First-principles data

Ni2GeSi (Pmc21) | DFT (r2SCAN) | volume 12.6 Å³/atom
SrAg2As2 (P4/nmm, no. 129) | DFT (r2SCAN) | volume 22.2 Å³/atom
YAu2Ga (R-3m, no. 166) | DFT (r2SCAN) | volume 20.1 Å³/atom
La7Fe2Bi3 (Cmmm, no. 65) | r²SCAN+rVV10 | volume 29.3 Å³/atom
Zr2Fe3Rh (P63/mmc) | DFT (r2SCAN) | volume 15.2 Å³/atom
Y2Ni3Ge (P6_3/mmc, no. 194) | DFT (r2SCAN) | volume 15.9 Å³/atom
YRh4Sn (F-43m, no. 216) | DFT (r2SCAN) | volume 17.0 Å³/atom
Ba3(SeO3)2I2 (C2/c, no. 15) | DFT (r2SCAN) | volume 24.4 Å³/atom
Zr5VAu2 (P-4m2, no. 115) | DFT (r2SCAN) | volume 20.0 Å³/atom
TaAu8 (I4/mmm) | DFT (r2SCAN) | volume 17.8 Å³/atom
LaCuP (P6_3/mmc, no. 194) | DFT (r2SCAN) | volume 20.0 Å³/atom
Ag3InTiTe4 (P-43m, no. 215) | r²SCAN+rVV10 | volume 32.4 Å³/atom
Cu2Fe3Ti(PO4)6 (P1, no. 1) | r²SCAN+U | volume 11.9 Å³/atom
SrRh2Zn2 (I4/mmm, no. 139) | DFT (r2SCAN) | volume 18.9 Å³/atom
Ca3PdAg (P21/c) | DFT (r2SCAN) | volume 28.1 Å³/atom
Cs5KF6 (C2/m, no. 12) | DFT (r2SCAN) | volume 25.7 Å³/atom
MnVCl4 (Imma) | r²SCAN+U | volume 23.2 Å³/atom
Rb3VTe2S2 (Fmm2) | r²SCAN+rVV10 | volume 36.3 Å³/atom
Ag2PbSnCl6 (R3, no. 146) | r²SCAN+rVV10 | volume 26.8 Å³/atom
C4N5S3 (P-1, no. 2) | r²SCAN+rVV10 | volume 13.6 Å³/atom [measured: volume 14.26 Å³/atom (293 K, diffraction)]
SrCoOsO6 (P312, no. 149) | r²SCAN+U | volume 13.0 Å³/atom
Ca8Ag2Ga (C2/m, no. 12) | DFT (r2SCAN) | volume 32.0 Å³/atom
ZrPdGa2 (Cmcm, no. 63) | DFT (r2SCAN) | volume 16.7 Å³/atom
La4PtSe2S (P2/m, no. 10) | r²SCAN+rVV10 | volume 27.5 Å³/atom